DFT results

Within HSE06, trigonal La3BiSe2 (P-3m1, no. 164) is found to have a DOS near EF (about ±0.2 eV) of 0.365 states/eV per atom.

Within SOGGA11, rhombohedral Ti3W2 (R-3m, no. 166) is found to have a DOS near EF (about ±0.2 eV) of 1.183 states/eV per atom.

orthorhombic LaPd (Pnma, no. 62) (on the lattice of PuPd) was studied in PBEsol, where its DOS near EF (about ±0.2 eV) equals 0.753 states/eV per atom, its shear modulus (VRH average) equals 17.04 GPa, its E_VRH equals 48.77 GPa, its isotropic Poisson ratio (VRH) equals 0.431, its polycrystalline P-wave velocity equals 3.881 km/s and its transverse elastic wave velocity in the polycrystal equals 1.348 km/s.

Within HSE06, ZnLa2C2 (I4/mmm) is found to have a DOS near EF (about ±0.2 eV) of 0.200 states/eV per atom.

Within AM05, Ru2CuAl6 (C2/m) is found to have a DOS near EF (about ±0.2 eV) of 0.209 states/eV per atom.

A15 Mo3Sn (Pm-3n, no. 223) was studied in LDA, where its DOS near EF (about ±0.2 eV) equals 0.530 states/eV per atom.

tetragonal U2Pd2Sn (P4/mbm, no. 127) was studied in r2SCAN, where its DOS near EF (about ±0.2 eV) equals 1.139 states/eV per atom, its electron spin polarization in an energy window around EF equals 43.49 % and its maximum atom-resolved spin moment equals 2.394 μ_B. Experiment gives it an ordered moment of 1.89 μB (for U).

Within r2SCAN, tetragonal Ta2PdSi2 (P4/mbm, no. 127) is found to have a DOS near EF (about ±0.2 eV) of 0.487 states/eV per atom.

Ni2InCuSn4 (P-3m1) was studied in v2-sregTM, where its DOS near EF (about ±0.2 eV) equals 0.422 states/eV per atom.

TaMoCo (I4mm) was studied in r²SCAN-L, where its DOS near EF (about ±0.2 eV) equals 0.866 states/eV per atom, its avg. Fermi velocity vF equals 3.136 10⁵ m/s, its electron spin polarization in an energy window around EF equals 22.53 % and its maximum atom-resolved spin moment equals 1.525 μ_B.

monoclinic BaSrPt2Zn3 (Cm, no. 8) (on the lattice of BaSrPt2Al3) was studied in HSE06, where its DOS near EF (about ±0.2 eV) equals 0.441 states/eV per atom.

B2 PdAl (Pm-3m, no. 221) (+1.6% biaxial strain in the (001) plane) was studied in LAK, where its DOS near EF (about ±0.2 eV) equals 0.313 states/eV per atom and its avg. Fermi velocity vF equals 10.72 10⁵ m/s.

Within PBEsol, monoclinic Cu4In2SnSb (Pm, no. 6) is found to have a DOS near EF (about ±0.2 eV) of 0.339 states/eV per atom.

tetragonal Fe6NiGe (P4/mmm, no. 123) was studied in PBEsol, where its DOS near EF (about ±0.2 eV) equals 0.842 states/eV per atom, its electron spin polarization in an energy window around EF equals -28.23 % and its maximum atom-resolved spin moment equals 2.369 μ_B.

Within PBEsol, tetragonal Cu4Rh (I4/m, no. 87) is found to have a DOS near EF (about ±0.2 eV) of 0.488 states/eV per atom.

Eu4MgIn3 (R-3m) was studied in HSE06, where its DOS near EF (about ±0.2 eV) equals 0.534 states/eV per atom, its electron spin polarization in an energy window around EF equals -9.47 % and its maximum atom-resolved spin moment equals 7.017 μ_B.

monoclinic ordered Zr0.5Ti0.5Ge0.5Si1.5 (C2, no. 5) was studied in PBEsol, where its DOS near EF (about ±0.2 eV) equals 0.356 states/eV per atom.

Within LDA (VWN), Co2AuCuSn4 (P-3m1) is found to have a DOS near EF (about ±0.2 eV) of 0.625 states/eV per atom.

Nb3Cr2Mo4 (P-3m1) (on the lattice of Nb3W2Mo4) was studied in HSE06 (remark: doubtful), where its DOS near EF (about ±0.2 eV) equals 0.593 states/eV per atom.

Within SOGGA, monoclinic NiAgCu2 (P2/m, no. 10) is found to have a DOS near EF (about ±0.2 eV) of 0.517 states/eV per atom and an avg. Fermi velocity vF of 5.040 10⁵ m/s.

SrMoO3 (Imma) (+2.25% shear strain between [100] and [001]) was studied in HSE06 (remark: doubtful), where its DOS near EF (about ±0.2 eV) equals 0.344 states/eV per atom, its strain energy Es equals 2.090 meV per atom and its shear component of the stress tensor equals 2.551 GPa.

monoclinic LaLuCu2O5 (Cm, no. 8) (+1.2% uniaxial strain along [010]) was studied in PBEsol, where its DOS near EF (about ±0.2 eV) equals 0.303 states/eV per atom, its strain energy Es equals 0.871 meV per atom and its stress along the uniaxial loading direction (positive for tension) equals 2.066 GPa.

Within LDA, B2 NiGa is found to have a DOS near EF (about ±0.2 eV) of 0.421 states/eV per atom and an avg. Fermi velocity vF of 7.021 10⁵ m/s.

SrRh2S6 (P-31m) was studied in LDA, where its DOS near EF (about ±0.2 eV) equals 0.435 states/eV per atom.